DFT results

[MACE-MPA-0 (machine-learned potential)] VNbCSi (#123): arithmetic mean of the Voigt and Reuss shear moduli = 82.96 GPa, Hill-averaged Young's modulus = 215.2 GPa, elastic modulus C11 = 379.5 GPa, elastic modulus C12 = 261.5 GPa, elastic modulus C13 = 35.99 GPa, elastic modulus C33 = 272.2 GPa
[PET-OMat-S (machine-learned potential)] Ru2CoNiSi8 (P2/m): arithmetic mean of the Voigt and Reuss shear moduli = 34.23 GPa, Hill-averaged Young's modulus = 95.72 GPa, Poisson's ratio νH in the Hill approximation = 0.398, longitudinal sound velocity vl (polycrystalline) = 6.172 km/s, vt (polycrystal) = 2.538 km/s, Debye temperature from elastic constants = 353.4 K
[non-SCC DFTB (tight binding)] 2H-carborundum, initial structure: wurtzite: arithmetic mean of the Voigt and Reuss shear moduli = 186.9 GPa, Hill-averaged Young's modulus = 424.7 GPa, elastic modulus C11 = 464.7 GPa, elastic modulus C12 = 83.03 GPa, elastic modulus C13 = 37.75 GPa, elastic modulus C33 = 505.7 GPa [experiment: SiC (alpha, P63mc): shear modulus 186 GPa (293 K); SiC (α, P63mc): Young's modulus 390 GPa (ceramic, sintered)]
[MACE-MPA-0+D3(BJ) (machine-learned potential)] SiGe3N4O2 (#1): arithmetic mean of the Voigt and Reuss shear moduli = 61.10 GPa, Hill-averaged Young's modulus = 149.4 GPa, Poisson's ratio νH in the Hill approximation = 0.223, longitudinal sound velocity vl (polycrystalline) = 6.425 km/s, vt (polycrystal) = 3.837 km/s, Debye temperature from elastic constants = 532.8 K
[PET-OMat-S (machine-learned potential)] FeBi2YO6 (#146): arithmetic mean of the Voigt and Reuss shear moduli = 34.20 GPa, Hill-averaged Young's modulus = 91.22 GPa, elastic modulus C11 = 166.6 GPa, elastic modulus C12 = 103.7 GPa, elastic modulus C13 = 48.56 GPa, elastic modulus C33 = 120.5 GPa
[MACE-MPA-0+D3(BJ) (machine-learned potential)] 1T-HfSe2 (P-3m1): arithmetic mean of the Voigt and Reuss shear moduli = 25.80 GPa, Hill-averaged Young's modulus = 60.50 GPa, elastic modulus C11 = 113.8 GPa, elastic modulus C12 = 13.48 GPa, elastic modulus C13 = 5.66 GPa, elastic modulus C33 = 38.24 GPa
[LDA] TlGeI3 (#221): arithmetic mean of the Voigt and Reuss shear moduli = 13.64 GPa, Hill-averaged Young's modulus = 34.96 GPa, elastic modulus C11 = 62.53 GPa, elastic modulus C12 = 8.71 GPa, elastic modulus C44 = 8.34 GPa
[WC] GeTiO3 (Pm-3m): arithmetic mean of the Voigt and Reuss shear moduli = 88.66 GPa, Hill-averaged Young's modulus = 231.4 GPa, elastic modulus C11 = 344.2 GPa, elastic modulus C12 = 124.6 GPa, elastic modulus C44 = 76.82 GPa
[PET-MAD-S 1.6+D3(BJ) (machine-learned potential)] CdI2-type hafnium(IV) sulfide: arithmetic mean of the Voigt and Reuss shear moduli = 23.66 GPa, Hill-averaged Young's modulus = 58.40 GPa, elastic modulus C11 = 139.6 GPa, elastic modulus C12 = 28.08 GPa, elastic modulus C13 = 9.52 GPa, elastic modulus C33 = 34.01 GPa
[SevenNet-l3i5 (machine-learned potential)] nickelous oxide (#166): arithmetic mean of the Voigt and Reuss shear moduli = 81.65 GPa, Hill-averaged Young's modulus = 209.1 GPa, Poisson's ratio νH in the Hill approximation = 0.281, longitudinal sound velocity vl (polycrystalline) = 6.378 km/s, vt (polycrystal) = 3.521 km/s, Debye temperature from elastic constants = 553.1 K [experiment: shear modulus 90.77 GPa (298 K, Voigt-Reuss-Hill average of measured pseudocubic elastic constants), Young's modulus 231.9 GPa (single crystal, 298 K, Voigt-Reuss-Hill average of measured pseudocubic elastic constants), Poisson's ratio 0.278 (trigonal, single crystal, 296 K, Hill average from single-crystal constants, ultrasonic pulse), longitudinal speed of sound 6.58 km/s (trigonal, single crystal, 296 K, Hill average from single-crystal constants, ultrasonic pulse), transverse speed of sound 3.614 km/s (trigonal, single crystal, 300 K, Hill average from single-crystal constants, ultrasonic pulse), Debye temperature 571.8 K (trigonal, single crystal, 300 K, from elastic constants, ultrasonic pulse)]
[r2SCAN+rVV10] KCdCl3 (Pm-3m): arithmetic mean of the Voigt and Reuss shear moduli = 15.49 GPa, Hill-averaged Young's modulus = 40.98 GPa, elastic modulus C11 = 72.32 GPa, elastic modulus C12 = 21.62 GPa, elastic modulus C44 = 11.01 GPa
[PET-MAD-S 1.6 (machine-learned potential)] InAlNSb (R3m): arithmetic mean of the Voigt and Reuss shear moduli = 25.94 GPa, Hill-averaged Young's modulus = 69.11 GPa, elastic modulus C11 = 101.2 GPa, elastic modulus C12 = 46.21 GPa, elastic modulus C13 = 46.73 GPa, elastic modulus C33 = 142.9 GPa
[GGA-PBE] HYO2 (#31): arithmetic mean of the Voigt and Reuss shear moduli = 55.23 GPa, Hill-averaged Young's modulus = 139.8 GPa, Poisson's ratio νH in the Hill approximation = 0.266, longitudinal sound velocity vl (polycrystalline) = 6.345 km/s, vt (polycrystal) = 3.585 km/s
[RPBE] L12-ordered Au3Cu: arithmetic mean of the Voigt and Reuss shear moduli = 26.46 GPa, Hill-averaged Young's modulus = 73.89 GPa, elastic modulus C11 = 135.6 GPa, elastic modulus C12 = 110.4 GPa, elastic modulus C44 = 43.27 GPa, Poisson's ratio νH in the Hill approximation = 0.396
[PET-MAD-S 1.6+D3(BJ) (machine-learned potential)] Mg6SeSTe4 (#21): arithmetic mean of the Voigt and Reuss shear moduli = 15.22 GPa, Hill-averaged Young's modulus = 40.69 GPa, Poisson's ratio νH in the Hill approximation = 0.336, longitudinal sound velocity vl (polycrystalline) = 4.162 km/s, vt (polycrystal) = 2.067 km/s, Debye temperature from elastic constants = 222.8 K
[MACE-MPA-0 (machine-learned potential)] Al3Ga2CuO8 (#1) (remark: doubtful): arithmetic mean of the Voigt and Reuss shear moduli = 60.92 GPa, Hill-averaged Young's modulus = 163.3 GPa, Poisson's ratio νH in the Hill approximation = 0.340, longitudinal sound velocity vl (polycrystalline) = 7.299 km/s, vt (polycrystal) = 3.591 km/s, Debye temperature from elastic constants = 551.0 K
[PET-OMat-S (machine-learned potential)] AuNiSn2 (R3): arithmetic mean of the Voigt and Reuss shear moduli = 23.96 GPa, Hill-averaged Young's modulus = 66.14 GPa, elastic modulus C11 = 112.5 GPa, elastic modulus C12 = 83.24 GPa, elastic modulus C13 = 70.89 GPa, elastic modulus C33 = 157.7 GPa
[MACE-MPA-0 (machine-learned potential)] gadolinium hexaboride (#221): arithmetic mean of the Voigt and Reuss shear moduli = 76.97 GPa, Hill-averaged Young's modulus = 200.8 GPa, elastic modulus C11 = 381.6 GPa, elastic modulus C12 = 66.18 GPa, elastic modulus C44 = 45.48 GPa [experiment: Young's modulus 209 GPa (polycrystal, 96.7% dense), C11 467 GPa (single crystal, 200 K, ultrasonic), C12 51 GPa (single crystal, 200 K, ultrasonic), C44 42 GPa (single crystal, 200 K, ultrasonic)]
[PET-OMat-S (machine-learned potential)] IrCoAgAl (F-43m): arithmetic mean of the Voigt and Reuss shear moduli = 27.62 GPa, Hill-averaged Young's modulus = 78.48 GPa, elastic modulus C11 = 170.4 GPa, elastic modulus C12 = 162.2 GPa, elastic modulus C44 = 73.57 GPa, Poisson's ratio νH in the Hill approximation = 0.421
[GFN1-xTB (tight binding)] GaIn3N4 (#160): arithmetic mean of the Voigt and Reuss shear moduli = 33.87 GPa, Hill-averaged Young's modulus = 89.14 GPa, elastic modulus C11 = 126.5 GPa, elastic modulus C12 = 57.53 GPa, elastic modulus C13 = 54.63 GPa, elastic modulus C33 = 140.1 GPa
[MACE-MPA-0 (machine-learned potential)] MgGeZn2O4 (#8): arithmetic mean of the Voigt and Reuss shear moduli = 28.51 GPa, Hill-averaged Young's modulus = 77.63 GPa, Poisson's ratio νH in the Hill approximation = 0.362, longitudinal sound velocity vl (polycrystalline) = 5.286 km/s, vt (polycrystal) = 2.461 km/s, Debye temperature from elastic constants = 352.1 K
[MEAM (force field)] Ni6FeMn (#65): arithmetic mean of the Voigt and Reuss shear moduli = 79.86 GPa, Hill-averaged Young's modulus = 208.9 GPa
[SevenNet-0 (machine-learned potential)] SnCaO2S (#123): arithmetic mean of the Voigt and Reuss shear moduli = 57.58 GPa, Hill-averaged Young's modulus = 146.4 GPa, elastic modulus C11 = 256.0 GPa, elastic modulus C12 = 74.69 GPa, elastic modulus C13 = 41.07 GPa, elastic modulus C33 = 165.2 GPa
[PET-OMAD-S (machine-learned potential)] wurtzite mercury(II) telluride, constrained to the CdTe lattice: arithmetic mean of the Voigt and Reuss shear moduli = 10.35 GPa, Hill-averaged Young's modulus = 28.66 GPa, elastic modulus C11 = 55.51 GPa, elastic modulus C12 = 38.77 GPa, elastic modulus C13 = 28.66 GPa, elastic modulus C33 = 68.10 GPa [experiment: unstrained HgTe (F-43m): shear modulus 14.7 GPa, Young's modulus 39.4 GPa (290 K, Hill average from single-crystal stiffnesses)]